First-principles data

Crystal, Space group, Case, Theory, Remark, Result, experiment
O₄TiV₂, Imma, -, HSE06, -, computed smallest direct gap 1.921 eV; largest spin moment on one atom 2.314 μB, -
As₂BeRb₄, R3̄m, on the lattice of Cs4BeAs2, DD-PBE0+SOC, -, computed smallest direct gap 1.593 eV, -
Ag₂CdO₄Si, I4̄2m, -, r2SCAN, -, computed smallest direct gap 0.738 eV, -
ScAuOSe, Cmme, -, HSE03, -, computed smallest direct gap 0.663 eV, -
MgS₂Zn, R3m, on the lattice of MgZnSe2, PBEsol+D3, -, computed smallest direct gap 1.752 eV, -
rubidium azide, I4/mcm, on the lattice of CsN3, r2SCAN, -, computed smallest direct gap 4.445 eV, -
stannite CZTSe, -, "+2% biaxial strain in the (110) plane, other dimensions held", HSE06, -, computed smallest direct gap 0.491 eV, unstrained Cu2ZnSnSe4 (I-4): band gap 1.0 eV (direct)
FHOZn, Pnma, +4.5% shear strain between [100] and [010], MN12-SX, -, computed smallest direct gap 4.588 eV, -
CrF₆Ni, R3̄, on the lattice of NiMoF6, PBEsol0, -, computed smallest direct gap 3.518 eV; largest spin moment on one atom 1.883 μB, -
lead metastannate, R3̄, -, r2SCAN0, -, computed smallest direct gap 5.327 eV, "PbSnO3 (Fd-3m): band gap 2.8 eV (powder, UV-vis diffuse reflectance)"
Br₂CsRb, P4/mmm, -, r2SCAN, -, computed smallest direct gap 5.056 eV, -
CoIr₃Sb₄Te₄, R3, -, LDA (VWN), -, computed smallest direct gap 0.820 eV, -
Cd₂MgS₅Zn₂, Imm2, +0.5% biaxial strain in the (001) plane, HSE06, -, "computed smallest direct gap 2.757 eV; energy relative to the unstrained cell 0.234 meV/atom; mean in-plane stress, positive in tension 0.328 GPa", -
OPYZn, R3̄m, +2.25% shear strain between [1-100] and [11-20], HSE06, -, computed smallest direct gap 2.008 eV; energy relative to the unstrained cell 1.619 meV/atom; shear stress 1.399 GPa, -
CsI₂Li, P4/nmm, "+3% uniaxial strain along [001], other dimensions held", GAM, -, computed smallest direct gap 3.314 eV, -
CsRbHOCl, P1, -, LDA, -, computed smallest direct gap 2.965 eV, -
Mo₃S₅Se, R3, on the lattice of Zr3S5Se, HSE06, -, computed smallest direct gap 1.296 eV, -
Rb2H2Te, C2/c, -, DD-RSH-CAM, "doubtful: the step to a band edge, which was taken from another method's bands, may not hold here", computed smallest direct gap 5.086 eV, -
Li₆OTe₂, P3̄m1, -, DD-RSH-CAM, -, computed smallest direct gap 2.839 eV, -
Mo₃S₃Se₂Te, Cm, -1.5% biaxial strain in the (001) plane, mTASK, -, computed smallest direct gap 1.844 eV, -
AsCdCl₆Tl, P312, -, DD-PBE0, -, computed smallest direct gap 4.816 eV, -
HfPtSSe₃, Pm, -, HSE12s, -, computed smallest direct gap 1.258 eV, -
AuGaZr, F4̄3m, -, DD-r2SCANH, -, computed smallest direct gap 1.050 eV, -
Mg₃NSb, Pm3̄m, -, r2SCAN, -, computed smallest direct gap 1.323 eV, "Mg3NSb (Pm-3m): smallest direct gap 1.3 eV (film, 295 K, optical absorption onset)"